First-principles data

Compound & Space group & System & experiment & Theory & Remark & Result \\
\hline
Sc$_{2}$InN$_{3}$ & C2/c & $\mathrm{V_{Sc}}^{×}$ (site 2 of 2), 36-atom simulation cell & - & HSE & doubtful: a missing or small moment may come from starting with too little spin, or none & calculated maximum gap around the Fermi energy 2.651 eV \\
Ti$_{3}$TaAl$_{2}$N$_{2}$ & P3m1 & $\mathrm{N_{i}}^{×}$, 32-atom cell, μ$_{i}$ = μ$_{i}$(pure element) & - & SCAN+rVV10 & doubtful: it includes the strain energy of another functional's geometry & defect formation enthalpy ΔH$_{f}$ -1.3 eV \\
SrPdAs & P63/mmc & Co substituting for Pd, 1 in 8 & - & HSE12s & - & electron spin polarization in an energy window around E$_{F}$ -11.20 %; net magnetic moment of the simulation cell (spin only) 2.582 μB; largest on-site spin moment 2.257 μB \\
Ba$_{6}$PtS$_{5}$ & C2/m & $\mathrm{P_{S}}$ (site 3 of 3), sublattice concentration 1/15 & - & r2SCAN+rVV10 & doubtful: it includes the strain energy of another functional's geometry & energy of substitution 3.6 eV \\
C11b Cr$_{2}$Al & I4/mmm & $\mathrm{Au_{Cr}}$, sublattice concentration 1/18 & - & r2SCAN+rVV10 & - & density of states within about 0.4 eV of the Fermi energy 0.658 states/eV per atom \\
Sb2Te3 & - & S substituting for Te (3-fold site) in a sheet, 1 in 36 & - & HISS & - & calculated maximum gap around the Fermi energy 1.154 eV; calculated E$_{gap}$ (HOMO-LUMO) 1.154 eV \\
Nb5Se4 & I4/m & Zn substituting for Nb (7-fold site), 1 in 15 & - & GFN1-xTB (tight binding) & - & density of states within about 0.4 eV of the Fermi energy 1.560 states/eV per atom \\
Ir$_{2}$Pt & I4/mmm & $\mathrm{Pd_{Pt}}$, sublattice concentration 1/9 & - & r2SCAN+rVV10 & - & energy of substitution 0.1 eV \\
TaW$_{2}$Mo & P4mm & - & - & EAM (force field) & - & incompressibility 261 GPa \\
WO$_{3}$ (tungstic oxide) & P$\bar{4}$2$_{1}$m & $\mathrm{Ir_{W}}$, sublattice concentration 1/8 & - & SCAN+rVV10 & - & net magnetic moment of the simulation cell (spin only) 3 μB; largest on-site spin moment 1.213 μB \\
FrAg$_{3}$S$_{2}$ & P$\bar{3}$m1 & $\mathrm{Se_{S}}$, sublattice concentration 1/12 & - & r2SCAN+D3(BJ)-ATM & - & calculated maximum gap around the Fermi energy 2.326 eV; calculated E$_{gap}$ (HOMO-LUMO) 2.326 eV \\
ScFe4Ga & F-43m & - & - & r²SCAN & - & a-axis lattice constant 6.921 Å \\
TiTa$_{2}$ & I4/mmm & $\mathrm{Hf_{Ta}}$, sublattice concentration 1/18 & - & GGA-PBEsol & - & energy of substitution 0.2 eV \\
Cd$_{8}$TeSe$_{4}$S$_{3}$ & P3m1 & - & - & Stillinger-Weber (force field) & - & Debye temperature (elastic) 268.0 K \\
LaIr$_{4}$Ge$_{6}$ & - & (001) surface slab, thickness t ≈ 9 Å (ordered-cell indices) & - & GGA-PBEsol & - & work function 4.7 eV \\
Nb2BAs & P63/mmc & - & - & LDA & - & density of states within about 0.4 eV of the Fermi energy 0.308 states/eV per atom \\
SrScSb & P4/nmm & (100) surface, d$_{slab}$ = 4.5 Å & - & MGGAC & - & EA 2.9 eV \\
Cd$_{2}$ZnSSe$_{2}$ & P3m1 & $\mathrm{V_{Cd}}^{×}$ (site 2 of 4), 36-atom cell, μ$_{i}$ = μ$_{i}$(pure element) & - & mBEEF & doubtful: it includes the strain energy of another functional's geometry & defect formation enthalpy ΔH$_{f}$ 4.3 eV \\
CrMnSe4 & P2/m & sheet, 1 layer & - & rVV10 & - & work function 5.6 eV \\
Mo$_{8}$Ru & I4/mmm & $\mathrm{Ru_{Mo}}^{×}$ (next to 8 Mo), Ru-rich limit, 27-atom supercell & - & LDA & doubtful: it includes the strain energy of another functional's geometry & defect formation enthalpy ΔH$_{f}$ 0.9 eV \\
ZrNbTa2Ge2 & P4mm & - & - & r²SCAN & - & density of states within about 0.4 eV of the Fermi energy 0.408 states/eV per atom \\
Al$_{4}$Zr$_{2}$C$_{5}$ & R$\bar{3}$m & $\mathrm{F_{C}}$ (next to 3 Al and 3 Zr), sublattice concentration 1/20 & - & r²SCAN & - & energy of substitution -2.8 eV \\
Mg3AgIn12 & P4/mmm & neutral Ag-on-Mg antisite (site 2 of 2), 32-atom cell, from the pure elements & - & GAM & doubtful: it includes the strain energy of another functional's geometry & defect formation enthalpy ΔH$_{f}$ 0.1 eV \\
SnZnO$_{2}$ & P$\bar{1}$ & (001) surface, d$_{slab}$ = 13.3 Å & - & GGA-PBEsol & - & ionization potential 5.4 eV \\
InAuAs$_{2}$ & C2/m & (010) surface, d$_{slab}$ = 7.4 Å & - & GGA-PBEsol & - & density of states within about 0.2 eV of the Fermi energy 0.349 states/eV per atom \\
Hf$_{2}$Ta$_{2}$C$_{3}$ & P$\bar{1}$ & $\mathrm{Ta_{Hf}}^{×}$, 35-atom cell, μ$_{i}$ = μ$_{i}$(pure element) & - & rev-vdW-DF2 & doubtful: it includes the strain energy of another functional's geometry & defect formation enthalpy ΔH$_{f}$ 0.8 eV \\
Mg$_{2}$Pd$_{5}$Au$_{5}$ & C2/m & $\mathrm{V_{Au}}^{×}$ (next to 2 Au, 4 Mg and 6 Pd), 36-atom simulation cell & - & r²SCAN & - & mean outward relaxation of the nearest neighbours around the defect -0.056 Å; maximum host-atom displacement Δr$_{max}$ 0.126 Å \\
Mg$_{3}$Sc$_{4}$Hf & P4/mmm & $\mathrm{V_{Sc}}^{×}$ (next to 8 Mg and 4 Sc), 32-atom cell, μ$_{i}$ = μ$_{i}$(pure element) & - & PET-OMAD-S (machine-learned potential) & - & defect formation enthalpy ΔH$_{f}$ 1.4 eV \\
MgSn3 & I4/mmm & Bi substituting for Sn (site 2 of 2), 1 in 24 & - & BEEF-vdW & - & density of states within about 0.4 eV of the Fermi energy 0.502 states/eV per atom \\
Mo2GaC MAX phase & P63/mmc & Au substituting for Mo, 1 in 16 & - & r2SCAN+SOC & doubtful: it includes the strain energy of another functional's geometry & energy of substitution 1.8 eV \\
Fe$_{5}$PtPd$_{3}$Ni & P4mm & (110) surface, d$_{slab}$ = 7.5 Å & - & r2SCAN+rVV10 & doubtful: it includes the strain energy of another functional's geometry & specific surface energy 2.4 J/m² \\
In$_{4}$GaAs$_{5}$ & I$\bar{4}$ & - & In0.8Ga0.2As (alloy, zinc blende, F-43m): band gap 0.55 eV (film, 77 K, photoluminescence) & HISS & - & calculated VBM–CBM gap 0.8 eV \\